Calculated properties

Calculations on Pt2NiCu3 (No. 8) (-3% (001) biaxial strain) with GGA-PBEsol yield an average volume per atom of 12.1 Å^3/atom.
With AM05, we obtain for Si4Ge3C (P-43m) an average volume per atom of 17.9 Å^3/atom.
With CHGNet 0.3.0 (machine-learned potential), we obtain for ordered Ge2.5Si0.5N4 (No. 6) an average volume per atom of 12.4 Å^3/atom.
Calculations on 8H-zinc sulfide (-3% (0001) biaxial strain) with PET-OMAD-S (machine-learned potential) yield an average volume per atom of 18.4 Å^3/atom. Experiment gives unstrained ZnS (8-layer polytype, P63mc) a volume of 19.71 Å³/atom (diffraction).
Calculations on HgZnS2 (P2) with PET-OMAD-S (machine-learned potential) yield an average volume per atom of 19.7 Å^3/atom.
Calculations on B2 RuAl (Pm-3m) (-0.75% biaxial strain in the (111) plane) with GGA-PBEsol yield an average volume per atom of 13.0 Å^3/atom. In the lab, unstrained RuAl (Pm-3m) shows a volume of 13.39 Å³/atom (diffraction).
With r²SCAN, we obtain for Sr2BiTaO6 (No. 25) (at p = 6 GPa) an average volume per atom of 15.6 Å^3/atom.
With GGA-PBE, we obtain for Fe2SnSi (P-6m2) an average volume per atom of 15.1 Å^3/atom.
Calculations on Ti5NiGe3Si3 (No. 44) with GGA-PBEsol yield an average volume per atom of 14.7 Å^3/atom.
With PET-OMat-S (machine-learned potential), we obtain for HfTaC2 (No. 166) an average volume per atom of 11.8 Å^3/atom.
With r²SCAN, we obtain for Hf3Cu4Ge2 (No. 189) (uniaxial strain ∥ [11-20]: +2.4%) an average volume per atom of 15.5 Å^3/atom.
Calculations on WMo2 (P-3m1) with PET-OMat-S (machine-learned potential) yield an average volume per atom of 15.9 Å^3/atom.
Calculations on VNbO4 (No. 4) (uniaxial strain ∥ [100]: +3%) with SevenNet-0 (machine-learned potential) yield an average volume per atom of 11.8 Å^3/atom.
With PET-OMat-S (machine-learned potential), we obtain for MgBi2TiO6 (No. 146) (-1.6% (0001) biaxial strain) an average volume per atom of 12.7 Å^3/atom.
Calculations on 24R-silicon carbide (No. 160) (+0.8% (10-10) biaxial strain) with PET-MAD-S 1.6 (machine-learned potential) yield an average volume per atom of 10.5 Å^3/atom. Experiment gives unstrained SiC (24-layer polytype, R3m) a volume of 10.37 Å³/atom (diffraction).
With GFN1-xTB (tight binding), we obtain for ordered Al0.5Ga1.5O3 (No. 146) an average volume per atom of 10.3 Å^3/atom.
With DFT-LDA, we obtain for WCo2Al (No. 123) an average volume per atom of 11.7 Å^3/atom.
Calculations on WNbCN (P4/mmm) with GGA-PBEsol yield an average volume per atom of 10.4 Å^3/atom.
With TPSS, we obtain for ordered InP0.5As0.5 (No. 115) (at p = 4 GPa) an average volume per atom of 26.0 Å^3/atom.
Calculations on CdF2 (P-3m1) with PBE+D3(BJ) yield an average volume per atom of 13.6 Å^3/atom. Measurements on CdF2 (Fm-3m) find a volume of 13.03 Å³/atom (diffraction).
Calculations on ordered In0.5Al0.5N (No. 26) with LAK yield an average volume per atom of 13.1 Å^3/atom.
With GGA-PBEsol, we obtain for Mg2WB6 (No. 191) an average volume per atom of 9.1 Å^3/atom.
With GGA-PBEsol, we obtain for MgLa3 (No. 221) an average volume per atom of 31.7 Å^3/atom.
With GGA-PBE, we obtain for IrCoGeSi (No. 4) (uniaxial strain ∥ [100]: +1.5%) an average volume per atom of 13.4 Å^3/atom.